First-principles data

Formula	Symmetry	System	Method	Remark	Result	experimental value
Ag1 Ge1 In1 Se4	I$\bar{4}$	-	DFT-HSE06	-	calculated band gap 1.88 eV	Ag1 Ge1 In1 Se4 (tetragonal): band gap 1.58 eV
D03 Fe$_3$Si	-	-	HISS	-	density of states within about 0.2 eV of the Fermi level 0.656 states/eV per atom; spin polarisation near the Fermi level -69.23 %; largest spin moment on one atom 3.051 μB	ordered moment 1.2 μB (for Fe)
YPd$_5$Sn intermetallic	P4/mmm	-	PET-OMAD-S (machine-learned potential)	-	shear modulus (Hill average) 48.05 GPa; Young's modulus (Hill average) 128.8 GPa; elastic constant C11 179.5 GPa; elastic constant C12 110.3 GPa; elastic constant C13 114.3 GPa; elastic constant C33 175.6 GPa	-
ZrRhPdAl	I-4m2	-	DFT-PBEsol	-	volume 15.7 Å³ per atom	-
Hf1 O8 Si1 Zr2	P$\bar{4}$2m	same cell size and shape as HfZr$_2$TiO$_8$	DFT-r2SCAN	-	calculated smallest direct gap 4.188 eV	-
ordered Ir$_2$PdIn$_{0.5}$Ga$_{2.5}$	I4/mmm	-	AM05	doubtful: it includes the strain energy of another functional's geometry	energy of mixing from Ir2PdGa3 and Ir2PdIn3 in the P4/mmm structure 30.61 meV/atom	-
Nb$_3$Mo$_5$ intermetallic	P4mm	-	DFT-HSE06	doubtful	density of states within about 0.2 eV of the Fermi level 0.432 states/eV per atom	-
SnBi$_4$Se$_7$ (tin bismuth selenide)	P$\bar{3}$m1	-	vdW-DF-cx	-	volume 28.4 Å³ per atom	-